Calculated properties

DFT-r2SCAN predicts that Mn$_{3}$FeN$_{4}$ (space group I$\bar{4}$2m, No. 121) has a formation energy of -0.41 eV/atom.
r²SCAN+rVV10 gives KZn2Br5 (space group P2_1/m) a hole mass (along b) of 2.3 m_e, a hole mass (at 9° from the normal to the ab plane) of 2.6 m_e and a hole mass (at 9° from a) of 10 m_e.
r²SCAN shifted to the HSE06 gap + SOC predicts that CdPuO4(OH)2 (space group P1) has a theoretical onset above band gap of 0.02 eV, an onset of direct absorption at 10 per μm of 2.59 eV, a direct absorption at 589 nm of 0.00 per μm and an efficiency of an ideal solar cell 0.5 μm thick by direct absorption of 14.5 %.
r²SCAN+rVV10 gives Ga$_{2}$GeSe$_{6}$ (space group C2/c, No. 15) an electrons per atom (filled shells, Se 4p) of 4.3 and a band centre from the valence band top (filled shells, Se 4p) of -2.42 eV.
r²SCAN+rVV10 gives IrPtBi6 (space group C2/m) an electrons per atom (filled shells, Ir 5d) of 8.1, a band centre from the Fermi level (filled shells, Ir 5d) of -3.00 eV, an electrons per atom (filled shells, Pt 5d) of 9.0, a band centre from the Fermi level (filled shells, Pt 5d) of -3.97 eV, an electrons per atom (filled shells, Bi 6s) of 1.8 and a band centre from the Fermi level (filled shells, Bi 6s) of -11.35 eV.
DFT-r2SCAN predicts that LuNiPb (space group P$\bar{6}$2m, No. 189) has an interband ε2 (0.5 eV) of 13, an interband ε2 (0.75 eV) of 10, an interband ε2 (1 eV) of 45, an interband ε2 (1.25 eV) of 29, an interband ε2 (1.5 eV) of 28 and an interband ε2 (2 eV) of 20.
DFT-r2SCAN predicts that Nb$_{2}$VSi$_{2}$ (space group P4/mbm, No. 127) has a mean Bader basin volume (Nb) of 14.9 Å³, a mean Bader basin volume (V) of 12.2 Å³ and a mean Bader basin volume (Si) of 16.6 Å³.
r²SCAN+rVV10 shifted to the HSE06 gap gives Fr2LaAgBr6 (space group Fm-3m) a refractive index at long wavelengths of 1.82, an electronic permittivity of 3.31, a refractive index at 589 nm of 1.86, a Abbe number of 32, an onset of direct absorption at 1 per μm of 5.13 eV and a theoretical onset above band gap of 0.60 eV.
DFT-r2SCAN gives Sc$_{2}$Co$_{2}$Si (space group C2/c, No. 15) a quadrupole coupling size (Co) of 6.87 MHz, a highest NQR line (Co) of 1.45 MHz, a field gradient Vzz (Si) of -3.08 ×10²¹ V/m² and a field gradient's asymmetry (Si) of 0.29.
DFT-r2SCAN predicts that MnPt$_{2}$Cu (space group I4/mmm, No. 139) has a resistivity times mean free path along worst axis of 13.8 ×10⁻¹⁶ Ω m².
r²SCAN+rVV10 predicts that Ta$_{2}$CSe$_{2}$ (space group R$\bar{3}$m, No. 166) has a colour CIELAB (L*) of 64, a colour CIELAB (a*) of 9, a colour CIELAB (b*) of 2 and a colour CIELAB (C*) of 9.
DFT-HSE06 predicts that NaPTeO$_{5}$ (space group P$\bar{1}$, No. 2) has a theoretical band gap of 5.09 eV. When it is measured, the band gap is 3.83 eV (powder, 298 K, UV-vis-NIR diffuse reflectance).
DFT-r2SCAN gives CuAu3 (space group P4/mmm) a formation energy of -0.03 eV/atom. In the lab, CuAu3 (phase not stated) shows a formation enthalpy of -16.1 kJ/mol (298 K).
DFT-r2SCAN gives CoRh$_{12}$Pt$_{3}$ (space group P4/mmm, No. 123) a sizes of spin moments (with spin-orbit coupling, Co) of 2.30 μB.
DFT-r2SCAN gives CaB$_{4}$Se$_{7}$ (space group Pmn2$_{1}$, No. 31) a distance to the next valence band of 0.00 eV.
DFT-r2SCAN gives Y$_{2}$ScB$_{6}$ (space group Pbam, No. 55) an absorption of a small sphere in water (400 to 700 nm) of 15 μm²/μm³ and an absorption of a small sphere in water (700 to 1350 nm) of 7.3 μm²/μm³.